DFT results

Formula	Symmetry	Case	Theory	Remark	Result	lab value
C8H12N4	P-1	-	HSE06+D3	-	calculated smallest direct gap 4.923 eV	-
VPSiO	Pmc2_1	-	PBEsol	not the ground state	density 3.861 g/cm³; mean distance to the nearest neighbour 1.979 Å; lattice constant a 3.364 Å; lattice constant b 6.763 Å; lattice constant c 4.765 Å; mean distance from the V site to its 5 nearest neighbours 2.381 Å	-
Fe2Ba2OSe2H2	I4/mmm	-	r2SCAN	-	bulk modulus 60 GPa	-
α-carbon monoxide	P2_13	-	DD-RSH-CAM	-	calculated band gap 13.0 eV	-
MnMgSi	P4/nmm	-1.2% axial strain in the [001] direction	rVV10	-	density of states within about 0.2 eV of the Fermi level 0.562 states/eV per atom; spin polarisation near the Fermi level -12.39 %; largest spin moment on one atom 1.791 μB; magnetocrystalline anisotropy (positive for an easy axis) 0.076 meV/atom; magnetocrystalline anisotropy per volume (positive for an easy axis) 0.792 MJ/m³; orbital moment of the most magnetic element 0.032 μB	-
Ni3PdS4	P-43m	-	SOGGA	-	formation energy -0.2 eV per atom	-
Zn2Be2STe3	Pmm2	-	TASK	-	onset of strong absorption (10 per μm) 3.916 eV; reflectance at 589 nm 19.04 %; refractive index at 589 nm 2.548; extinction coefficient at 589 nm 0.000; refractive index at 193 nm 2.767; extinction coefficient at 193 nm 2.526	-
Ba2Zn7In	P-4m2	-	r2SCAN	-	density of states within about 0.2 eV of the Fermi level 0.604 states/eV per atom	-
Sn2ScLiO6	R3	-	PBEsol	-	formation energy -2.3 eV per atom	-
niobium ditelluride (NbTe2)	P6_3/mmc	-	r²SCAN+rVV10	-	density of states within about 0.4 eV of the Fermi level 0.640 states/eV per atom	-
YMg4La3	P4/mmm	-	PBEsol	-	volume 29 Å³ per atom	-
BaCuBiS3	P21/m	+1.5% uniaxial strain along [010]	N12-SX	-	calculated band gap 1.8 eV	-
Ti2ZrBa3O9	Amm2	ε_biax = +1% in the (001) plane	rigid-ion Morse (force field)	-	volume 14 Å³ per atom	-
ScCuS2	I-42d	-	PBEsol	-	elastic constant C33 97.86 GPa; elastic constant C44 14.72 GPa; Poisson's ratio (Hill average) 0.431; longitudinal speed of sound in a polycrystal 5.151 km/s; transverse speed of sound in a polycrystal 1.799 km/s; elastic Debye temperature 223.2 K	-
C10H14O4Pt	P-1	-2.4% biaxial strain in the (001) plane, other dimensions held	rVV10	-	calculated band gap 2.2 eV	-
α-gallium oxide	R-3c	ε_biax = -1.2% in the (10-10) plane	PBEsol	-	volume 10 Å³ per atom	unstrained Ga2O3 (C2/m): volume 10.44 Å³/atom (273 K, diffraction)